Calculated properties

| compound | symmetry | system | theory | remark | result | expt. |
|---|---|---|---|---|---|---|
| Pd$_{4}$RhFe$_{4}$ | I4/mmm | (110) slab, 11.2 Å film | HSE06 | - | net magnetization 1.8 μB/atom | - |
| ScZrTaO6 | P42nm | - | r²SCAN | - | conduction-band effective mass 1.48 mₑ | - |
| Ba$_{6}$PN$_{2}$ | P$\bar{1}$ | neutral interstitial oxygen (O$_{\mathrm{i}}$), 36-atom cell, from the pure elements | r²SCAN | - | formation energy -4.8 eV | - |
| rhombohedral chromium(III) selenide | R$\bar{3}$ | cobalt substitutional on chromium (Co$_{\mathrm{Cr}}$) (site 2 of 3), 25% Co | rSCAN | - | N(E) within ~0.4 eV of E$_{F}$ 0.434 states/eV per atom; spin polarization around the Fermi energy 41.37 %; net μ$_{spin}$ per cell 9.137 μ_B; max. atomic spin moment m$_{s}$ 3.127 μ_B | - |
| NaLi2AgI4 | I-42m | - | PET-MAD-S 1.6+D3(BJ) (machine-learned potential) | - | average volume per atom 35 Å³/atom | - |
| AgAu$_{2}$RhSc$_{4}$ | R$\bar{3}$m | (11$\bar{2}$0) slab, 9.4 Å film | HSE03 | - | N(E) within ~0.2 eV of E$_{F}$ 0.709 states/eV per atom | - |
| SnScTe | P4/nmm | - | r²SCAN+SOC | - | formation enthalpy -0.9 eV atom⁻¹ | - |
| PuAl3 | Pm-3m | neutral Pu-on-Al antisite, 32-atom cell, Pu-rich | GGA-PBEsol | not the ground state | formation energy -0.3 eV | - |
| NiY$_{2}$F$_{8}$ | C2/m | - | GGA-PBEsol | - | net magnetization 0.2 μB/atom | - |
| Hg$_{7}$Se$_{2}$Te$_{5}$ | Cm | bismuth substitutional on tellurium (Bi$_{\mathrm{Te}}$) (site 2 of 5), 20% Bi | vdW-DF3-opt2 | - | calculated ε(lowest unoccupied) − ε(highest occupied) 0.000 eV | - |
| iron(II) fluoride | Pbcn | (001) slab, 9.8 Å film | HSE06 | not the ground state | calculated bandgap energy 3.3 eV | - |
| Ba2Au4Zn3Ga | P-4m2 | neutral Au vacancy (site 1 of 3), 30-atom cell | GGA-PBEsol | - | N(E) within ~0.4 eV of E$_{F}$ 0.501 states/eV per atom | - |
| WCuS$_{4}$ | C2/c | - | rev-vdW-DF2 | - | N(E) within ~0.4 eV of E$_{F}$ 0.501 states/eV per atom | - |
| ordered Hf$_{0.5}$Zr$_{0.5}$SnSe$_{4}$ | P$\bar{3}$m1 | iodine substitutional on selenium (I$_{\mathrm{Se}}$) (site 2 of 4), 1 in 24 | LDA | doubtful | net μ$_{spin}$ per cell 0.001 μ_B; max. atomic spin moment m$_{s}$ 0.000 μ_B | - |
| NiCoCaGe$_{2}$ | I$\bar{4}$m2 | (100) slab, 4.0 Å film | r²SCAN+rVV10 | - | N(E) within ~0.2 eV of E$_{F}$ 0.617 states/eV per atom; spin polarization around the Fermi energy -18.65 %; max. atomic spin moment m$_{s}$ 1.790 μ_B | - |
| Ga2Al4N3P3 | P3m1 | neutral Ga vacancy (3-fold site), 48-atom cell | GGA-PBEsol | doubtful: the moment doesn't fit the electron count, so bands are partly filled on this k-mesh | net μ$_{spin}$ per cell 1.75 μ_B; max. atomic spin moment m$_{s}$ 0.424 μ_B | - |
| HfSn2S2Se4 | P3m1 | - | optB86b-vdW | - | calculated largest spacing between adjacent energy levels near the Fermi level 0.607 eV; calculated ε(lowest unoccupied) − ε(highest occupied) 0.607 eV | - |
| Sb$_{2}$TeSe$_{2}$ | C2/m | - | BEEF-vdW | - | average volume per atom 32 Å³/atom | Sb2TeSe2 (R3m): volume = 28.79 Å³/atom (diffraction) |
| ZnHgPb8Se8Te2 | Amm2 | - | GFN1-xTB (tight binding) | doubtful: the cell and its end members may not have kept one structure | enthalpy of mixing ΔH$_{mix}$ from the I4mm end members HgPb$_{4}$Se$_{4}$Te and ZnPb$_{4}$Se$_{4}$Te -4.706 meV per atom | - |
| ordered GaTe$_{0.5}$Se$_{0.5}$ | Pnma | ultrathin sheet, 2 layers | PBEsol+D3 | doubtful: the result may have an error that comes from the set-up or the analysis | conduction-band effective mass 0.20 mₑ | - |
| PtRu$_{2}$W | P4/mmm | neutral platinum vacancy (V$_{\mathrm{Pt}}$), 32-atom cell | r²SCAN-L | - | N(E) within ~0.4 eV of E$_{F}$ 0.669 states/eV per atom | - |
| Pt8Sn | I4/mmm | (100) surface, 8.4 Å film | r²SCAN+D3(BJ)+SOC | doubtful | N(E) within ~0.2 eV of E$_{F}$ 1.134 states/eV per atom | - |
| CuNb$_{5}$ | P2/m | - | r²SCAN+SOC | - | N(E) within ~0.4 eV of E$_{F}$ 0.988 states/eV per atom | - |
| La$_{2}$AsSe | P4/mmm | - | HSE06 | - | N(E) within ~0.2 eV of E$_{F}$ 0.312 states/eV per atom; ⟨v$_{F}$⟩ 8.163 10⁵ m/s | - |